Calculated properties

crystal, symmetry, method, remark, result, measured
farringtonite Mg3(PO4)2, P21/c, r²SCAN0, -, V/N 12.0 Å^3/atom, volume 12.18 Å³/atom (diffraction)
SrGa2S4, Fddd, DFT (PBE), -, V/N 24.3 Å^3/atom, -
Ag5SbS4, Cmc21, r²SCAN+rVV10, -, cohesive energy E_coh 3.27 eV/atom, -
tetragonal CsPb2Br5, I4/mcm, optB86b-vdW, -, bulk modulus 18 GPa, "bulk modulus 11.5 GPa (tetragonal layered, high-pressure diffraction)"
Ca2Fe2O5, Pnma, revTPSS, -, V/N 12.4 Å^3/atom, volume 12.40 Å³/atom (diffraction)
K2O2, Cmce, "MACE-MPA-0 (a learned potential that was trained on PBE), at its own relaxed structure and not DFT's", -, enthalpy of formation -1.00 eV/atom, "formation enthalpy -496 kJ/mol, or -1.29 eV/atom (298 K)"
CsIO3, R3m, revPBE+D3, -, V/N 21.7 Å^3/atom, "volume 20.37 Å³/atom (296 K, diffraction)"
ErSi2, P6/mmm, r²SCANh, -, lattice parameter a 4.034 Å; c-axis length 3.917 Å, "a = 3.799, c = 4.09 Å (hexagonal, AlB2 type, Si-deficient, also given as ErSi1.7)"
MnBr2, P-3m1, BLYP, it relaxed far from the starting structure, μ_spin(Mn) 4.42 Bohr magnetons, "ordered moment 5 μB (trigonal, for Mn, 1.35 K)"
scheelite-type HfGeO4, -, HSE06 hybrid DFT, -, calculated electronic band gap 6.24 eV, -
Sr3Ga3TaSi2O14, P321, r2SCAN meta-GGA, "of the electrons alone, at long wavelengths", RI 1.80; birefringence Δn 0.0588, -
TiFe, Pm-3m, revTPSS, -, isotropic shear modulus 116 GPa; isotropic Young's modulus 295 GPa; ν_iso 0.269; single-crystal elastic constant C11 427 GPa; single-crystal elastic constant C12 105 GPa; single-crystal elastic constant C13 105 GPa, "C11 310 GPa (B2 (CsCl type), ultrasonic resonance and velocity), C12 86 GPa (B2 (CsCl type), ultrasonic resonance and velocity)"
Ag5IO6, R-3c, RPBE, -, lattice parameter a 6.153 Å; c-axis length 33.263 Å, "a = 5.937, c = 32.147 Å (diffraction)"
Tm2ZnS4, Pnma, DFT (PBE), -, V/N 23.5 Å^3/atom, volume 23.21 Å³/atom (diffraction)
NaYbS2, R-3m, r²SCAN+D4, -, lattice parameter a 3.938 Å; c-axis length 19.408 Å, a = 3.904 Å (tabulated as the in-plane octahedron edge)
BaTm2CuO5, Pnma, revPBE+D3, -, electronic contribution to the dielectric constant 6.32, -
LiV3O8, P21/m, r²SCAN0, -, calculated electronic band gap 4.07 eV, -
c-BAs, -, PBE+D3, -, TO phonon frequency at Γ 698 cm-1, "zone-centre TO phonon 695 cm⁻¹ (zinc blende, Raman scattering)"
InCl3, C2/m, optB86b-vdW, -, enthalpy of formation -1.30 eV/atom, formation enthalpy -537 kJ/mol (298 K)
orthorhombic CoP, -, r²SCAN+rVV10, -, cohesive energy E_coh 4.80 eV/atom, -
B2 TiCo, Pm-3m, LAK, -, magnetization M 0.46 μB per atom, -
CsCl-type TlBr, Pm-3m, revPBE, "negative for an imaginary frequency, so the structure is unstable in this method; without LO-TO splitting", top zone-centre optical mode -25 cm-1, zone-centre TO phonon 43 cm⁻¹ (table mostly at 300 K)
B2 LaMg, Pm-3m, vdW-DF2, -, lattice parameter a 4.028 Å, "a = 3.965 Å (CsCl type, 298 K)"
rock-salt ZrC, Fm-3m, LAK, -, bulk modulus 224 GPa, "bulk modulus 223.1 GPa (rock salt, single crystal, from stiffness constants)"